Formula; Space group; Case; Theory; Result; experiment
Ti4N5; Cmcm, No. 63; -; r²SCAN; atomic volume 10 Å^3/atom; -
Sr2InO3Br; P4/nmm, No. 129; -; r²SCAN+rVV10; "D_calc 5.49 g/cm^3; energy above the lowest-energy combination of other phases 25 meV per atom; cohesive energy Ec 4.90 eV/atom"; -
BaTa2N4; Cmcm; -; r²SCAN; "D_calc 9.88 g/cm^3; cohesive energy Ec 6.47 eV/atom"; -
Cs3Fe5O10; P1, No. 1; -; r²SCAN+U; net magnetic moment μ 0.0 Bohr magnetons per atom; -
Li3P; Fm-3m, No. 225; -; HSE; calculated minimum direct band gap 4.16 eV; -
Li2CrO4; Fd-3m, No. 227; -; r²SCAN; high-frequency dielectric constant ε∞ (r2SCAN) 3.58; -
TbMg7; Im-3m, No. 229; -; GGA-PBE; "shear modulus 24 GPa; E 59 GPa"; -
CaAu2; I4/mmm, No. 139; non-spin-polarized; r²SCAN; E_form -0.7 eV/atom; -
CaZnO2; R-3m, No. 166; -; HSE; calculated minimum direct band gap 4.74 eV; -
Si2Te3I2; C2/m; -; r²SCAN+D4; "D_calc 4.20 g/cm^3; energy above the lowest-energy combination of other phases 44 meV per atom"; -
LiLa3SnS7; P63, No. 173; -; r²SCANh; atomic volume 23 Å^3/atom; -
CuCoF6; C2/m, No. 12; -; r²SCAN+U; E_form -1.9 eV/atom; -
Ca2GdMg2; I4/mmm, No. 139; -; GGA-PBE; "shear modulus 14 GPa; E 35 GPa"; -
Ti2Nb3Re2Cu; R-3m, No. 166; -; r²SCAN; E_form -0.2 eV/atom; -
elpasolite Rb2KScF6; Fm-3m, No. 225; -; r²SCAN; high-frequency dielectric constant ε∞ (r2SCAN) 2.05; -
Rb3As; Fm-3m, No. 225; -; r²SCAN+rVV10; "D_calc 3.76 g/cm^3; energy above the lowest-energy combination of other phases 17 meV per atom; cohesive energy Ec 1.79 eV/atom"; -
PaCo2Si2; I4/mmm, No. 139; -; r²SCAN; net magnetic moment μ 0.0 Bohr magnetons per atom; -
CsRbF4; I41/amd; -; PBE0; E_form -1.9 eV/atom; -
cubic Na3Sb; -; -; r²SCAN; E_form -0.6 eV/atom; Na3Sb (P63/mmc): formation enthalpy = -212.5 kJ/mol (solution calorimetry in 1 M HCl)
TaRe2B; Cmcm, No. 63; -; GGA-PBE; atomic volume 13 Å^3/atom; -
NbAu2Zn; Fm-3m, No. 225; -; r²SCAN; atomic volume 17 Å^3/atom; -
PbPdPtO6; R3, No. 146; -; r²SCAN+rVV10; E_form -0.7 eV/atom; -
Pt5S2Br6; Immm, No. 71; -; HSE; calculated minimum direct band gap 1.81 eV; -
brannerite-type CdV2O6; C2/m; -; r²SCAN+rVV10; shear modulus 50.4 GPa; -